DFT results

With r2SCANh, we obtain for O3-LiVO2 a computed VBM–CBM gap of 1.70 eV.
Calculations on 2-MnP4 with HSEsol yield a spin contribution to the Mn magnetic moment of 0.00 Bohr magnetons.
Calculations on cubic Nb3Sn with vdW-DF-cx yield an elastic constant C33 of 237 GPa, an elastic constant C44 of 31.8 GPa and an elastic constant C66 of 31.8 GPa. As measured, Nb3Sn (Pm-3n) has a C44 of 39.6 GPa (single crystal, 300 K, 24.5 at.% Sn, ultrasonic).
Calculations on Ba4Ge3S9Cl2 (P63) with HSEsol yield an a-axis length of 9.761 Å and a c lattice constant of 12.012 Å. Experiment gives it a = 9.82, c = 12.054 Å (hexagonal).
Calculations on half-Heusler TiNiSb with revPBE yield a net spin moment of 0.00 Bohr magnetons per atom.
Calculations on monoclinic NaSbS2 (C2/c) with RPBE yield a mean atomic volume of 27.1 Å^3/atom. Experimentally, NaSbS2 (P-1) has a volume of 23.95 Å³/atom (diffraction).
With r2SCAN with independent particles and HSE06's gap, at 589 nm, we obtain for scheelite-type BaWO4 (I41/a) (on the r2SCAN structure) an optical index n of 1.91 and a birefringence Δn of 0.0220. In the lab, BaWO4 (I41/a) shows a refractive index of 1.84.
With HSE06, we obtain for GdPd3 (Pm-3m) a mean atomic volume of 17.5 Å^3/atom. As measured, it has a volume of 16.98 Å³/atom (diffraction).
With LAK, we obtain for rock-salt CaO an a-axis length of 4.819 Å. In experiments on it, a = 4.81 Å (face-centred cubic).
Calculations on GdCd4O(BO3)3 (Cm) with r2SCAN+D3 yield a formation energy from the elements of -2.25 eV per atom.
Calculations on PrAs (Fm-3m) with revPBE+D3 yield a formation energy from the elements of -1.50 eV per atom. When it is measured, the formation enthalpy is -73.4 kcal/mol (NaCl structure).
With BEEF-vdW, we obtain for hexagonal MnPtGa (P63/mmc) a mean atomic volume of 15.6 Å^3/atom. In experiments on it, the volume is 15.08 Å³/atom (diffraction).
With r2SCAN with independent particles and r2SCAN's gap, at long wavelengths, we obtain for MgO (Fm-3m) (structure from r2SCAN relaxation) an optical index n of 1.72 and a birefringence Δn of 0.000. Experiment gives it a refractive index of 1.7 (approximate).
With HSE06+D3, we obtain for LaTe3 (Cmcm) a formation energy from the elements of -1.28 eV per atom.
With r2SCANh, we obtain for Cs4Ge(P2Se6)2 (Pca21) a formation energy from the elements of -0.71 eV per atom.
With HSEsol, we obtain for YNi2B2C (I4/mmm) an a-axis length of 3.519 Å and a c lattice constant of 10.092 Å. In the lab, it shows a = 3.529, c = 10.538 Å (300 K).
Calculations on KNb3O8 (Cmcm) with rev-vdW-DF2 (remark: without LO-TO splitting) yield an ω_max(Γ) of 966 1/cm.
With r2SCAN0, we obtain for zircon LuVO4 (remark: without LO-TO splitting) an ω_max(Γ) of 970 1/cm. When LuVO4 (I41/amd) is measured, the highest zone-centre phonon is 901 cm⁻¹ (Raman).
With PBEsol, we obtain for wurtzite ZnS (P63mc) an a-axis length of 3.786 Å and a c lattice constant of 6.208 Å. Measurements on it find a = 3.814, c = 6.258 Å (hexagonal).
With revTPSS, Reuss's bound, as under hydrostatic pressure, we obtain for 2H-MoSe2 a bulk elastic modulus of 14 GPa. Measurements on it find a bulk modulus of 45.7 GPa (2H, high-pressure X-ray diffraction).
Calculations on melilite-type Sr2MgSi2O7 with PBE yield a c lattice constant of 5.218 Å. As measured, Sr2MgSi2O7 (P-421m) has a = 8.01, c = 5.164 Å (powder X-ray diffraction).
Calculations on chalcopyrite MgSiP2 (I-42d) with vdW-DF-cx yield a mean atomic volume of 20.9 Å^3/atom. As measured, it has a volume of 20.65 Å³/atom (diffraction).
With SCAN, we obtain for CsBi3Se5 (Pnma) an a-axis length of 22.872 Å, a b-axis length of 4.170 Å and a c lattice constant of 12.468 Å. Measurements on it find a = 22.74, b = 4.171, c = 12.472 Å (293 K, diffraction, on the paper's own axes).
With r2SCANh, we obtain for Magnéli phase V5O9 (P-1) a net spin moment of 0.50 Bohr magnetons per atom.
With SCAN, we obtain for marcasite-type OsP2 an a-axis length of 5.069 Å, a b-axis length of 5.880 Å and a c lattice constant of 2.929 Å. When OsP2 (Pnnm) is measured, a = 5.084, b = 5.874, c = 2.904 Å (single crystal, 120 K, single-crystal X-ray diffraction, on the paper's own axes).
Calculations on YCd4O(BO3)3 (Cm) (structure from r2SCAN relaxation) with HLE17 yield a computed minimum vertical gap between the valence and conduction bands of 3.38 eV.
With PBE+D3, we obtain for ZrI3 (Pmmn) a formation energy from the elements of -0.94 eV per atom. When ZrI3 (phase not stated) is measured, the formation enthalpy is -397.48 kJ/mol (298 K).
With TASK, we obtain for KSi2P3 (C2/c) (on the r2SCAN structure) a computed minimum vertical gap between the valence and conduction bands of 1.71 eV.
Calculations on diamond-cubic Ge (Fd-3m) with PBEsol, Reuss's bound at 300 K, on the crystal relaxed again in that yield a bulk elastic modulus of 65 GPa. In experiments on Ge (Fd-3m), the bulk modulus is 75 GPa (diamond, 300 K).
Calculations on ordoñezite (ZnSb2O6) with r²SCAN yield an a-axis length of 4.688 Å and a c lattice constant of 9.306 Å. As measured, ZnSb2O6 (P42/mnm) has a = 4.67, c = 9.26 Å (trirutile).
With optB86b-vdW, we obtain for Sc2Al (P63/mmc) a net spin moment of 0.00 Bohr magnetons per atom.
With HSE06, we obtain for chalcopyrite CuInS2 (I-42d) a formation energy from the elements of -0.64 eV per atom. Experimentally, it has a formation enthalpy of -222 kJ/mol (give or take 0.034, from 902 to 1,110 K, by Knudsen-cell mass spectrometry).